Calculated properties

With DFT-PBEsol, we obtain for Ni4Cu5Al3 (space group #156) a computed bandgap of 0.00 eV.

With WC, we obtain for ordered NiGe0.5Si0.5 (space group #26) a DOS within ~0.2 eV of EF of 0.297 states/eV per atom.

Calculations on MnCoNiAu6 (space group Cm) with DFT-r2SCAN yield an average of the 12 shortest interatomic distances from the Ni site of 2.774 Å.

With DFT (LDA), we obtain for Ti2AlC MAX phase a volume per atom of 13.3 Å3/atom.

With DFT-PBEsol, we obtain for Ge4SiC (space group P3m1) (at 5 GPa) a DOS within ~0.2 eV of EF of 0.186 states/eV per atom.

Calculations on PbZrO3 (lead zirconium oxide) (space group #87) (at 5 gigapascals) with DFT-r2SCAN yield a unit cell dimension a of 12.49 Å, a cell length c of 3.969 Å, a density of 7.434 g/cc, an average nearest-neighbor distance ⟨dNN⟩ of 2.022 Å and an average of the 6 shortest interatomic distances from the Zr site of 2.128 Å. Experimentally, PbZrO3 (Pbam) at ambient pressure has a density of 8.3 g/cm³.

With DFT-PBEsol, we obtain for RhCo3 (space group P-6m2) (+1% uniaxial strain along [0001]) a unit cell dimension a of 2.548 Å, a cell length c of 8.153 Å, a density of 10.14 g/cc, an average nearest-neighbor distance ⟨dNN⟩ of 2.469 Å, a min. Rh–1NN distance of 2.548 Å and a distance from Rh to its farthest first-shell neighbor of 2.585 Å.

Calculations on FeNi4Zn2Sn (space group #123) with DFT (LDA) (remark: not the ground state) yield a computed bandgap of 0.00 eV.

With DFT-PBEsol, we obtain for Ta3Nb2CrC6 (space group P3m1) (-3% uniaxial strain along [1-100]) a computed bandgap of 0.00 eV.

With MACE-MPA-0 (machine-learned potential), we obtain for Cu2CdGeS4 (space group Ama2) (remark: without LO-TO splitting) a maximum zone-center phonon frequency (no LO-TO splitting) of 323 cm-1. Measurements on Cu2CdGeS4 (Pmn21) find a highest zone-centre phonon of 388 cm⁻¹ (powder, 295 K, micro-Raman).

Calculations on Ca2Pd2TeSeO12 (space group #5) with r²SCAN+rVV10 yield a volume per atom of 12.4 Å3/atom.

Calculations on Hg6S2SeTe3 (space group Pmmm) with PET-OMAD-S (machine-learned potential) yield a volume per atom of 24.2 Å3/atom.